First-principles data

## CsFeF6 (R-3m), on the lattice of CsOsF6
rSCAN results
largest spin moment on one atom: 2.518 μB

## trigonal MnNiPdS6 (P312, #149)
r²SCAN+rVV10 results
remark: not the ground state
largest spin moment on one atom: 3.006 μB

## triclinic MoN2F4 (P-1, #2), ε_[100] = -0.8%, uniaxial
rVV10 results
largest spin moment on one atom: 1.197 μB
energy relative to the unstrained cell: 0.406 meV/atom
uniaxial stress, positive in tension: -1.004 GPa

## tetragonal Pr2Sn2O5S2 (I4/mmm, #139)
HSE06 hybrid DFT results
largest spin moment on one atom: 1.937 μB

## hexagonal VTe2 (P-6m2, #187), under biaxial strain of +2% in the (0001) plane, other dimensions fixed
HSE06 hybrid DFT results
largest spin moment on one atom: 1.505 μB

## rhombohedral Ba2LaRuO6 (R-3, #148)
DFT-LDA results
remark: not the ground state
largest spin moment on one atom: 1.593 μB
experiment: Ba2LaRuO6 (P-1): ordered moment 1.96 μB (powder, for Ru, neutron diffraction)

## rhombohedral LuOsH6 (R-3m, #166)
GGA-PBEsol results
remark: doubtful: the result may have an error that comes from the set-up or the analysis
largest spin moment on one atom: 0.215 μB

## cubic Ba2MnTeO6 (Fm-3m, #225)
BEEF-vdW results
remark: not the ground state
largest spin moment on one atom: 4.436 μB
experiment: ordered moment 4.34 μB (for Mn, 2.1 K, neutron powder diffraction)

## paramontroseite VO2 (Pnma, #62), (010) biaxial strain, ε = -2.4%
HSE06 hybrid DFT results
largest spin moment on one atom: 0.878 μB
energy relative to the unstrained cell: 8.612 meV/atom
mean in-plane stress, positive in tension: -5.248 GPa

## tetragonal Rb2VF4 (I4/mmm, #139), (001) biaxial strain, ε = -0.5%
WC results
largest spin moment on one atom: 2.667 μB

## orthorhombic Mn2SiSe4 (Cmmm, #65)
HISS results
largest spin moment on one atom: 4.585 μB

## Cd2MnI5Cl (Cm), +3% uniaxial strain along [100]
r²SCAN+rVV10 results
largest spin moment on one atom: 4.536 μB
energy relative to the unstrained cell: 3.556 meV/atom
uniaxial stress, positive in tension: 1.101 GPa